First-principles data

At the MACE-MPA-0 (machine-learned potential) level, Pt4GeSi (space group P-6m2) shows an atomic volume of 15.3 Å^3/atom. According to PET-OMat-S (machine-learned potential), BiCu4In (space group P-6m2) (under an applied pressure of 12 GPa) has an atomic volume of 15.2 Å^3/atom. According to AM05, ordered InAs0.5Sb0.5 (space group P3m1) (under an applied pressure of 3 GPa) has an atomic volume of 29.9 Å^3/atom. According to GGA-PBEsol, Sr2Mn2O5 (space group Pbam) (-0.75% biaxial strain in the (010) plane) (remark: not the ground state) has an atomic volume of 12.4 Å^3/atom. Experiment gives unstrained Sr2Mn2O5 (Pbam) a volume of 12.58 Å³/atom (diffraction). At the PET-OMAD-S (machine-learned potential) level, A15 GaMo3 shows an atomic volume of 14.8 Å^3/atom. Experimentally, it has a volume of 15.05 Å³/atom (45 K, diffraction). According to GGA-PBEsol, Li2Sn5 (space group P4/mbm) has an atomic volume of 22.9 Å^3/atom. Experimentally, it has a volume of 23.56 Å³/atom (diffraction). According to GGA-PBEsol, LiNbS3 (space group R-3) (under uniaxial strain of +0.75% in the [1-100] direction) has an atomic volume of 19.0 Å^3/atom. According to PET-OMAD-S (machine-learned potential), lanthanum arsenide (space group F-43m) has an atomic volume of 38.2 Å^3/atom. Experiment gives LaAs (Fm-3m) a volume of 28.72 Å³/atom (diffraction).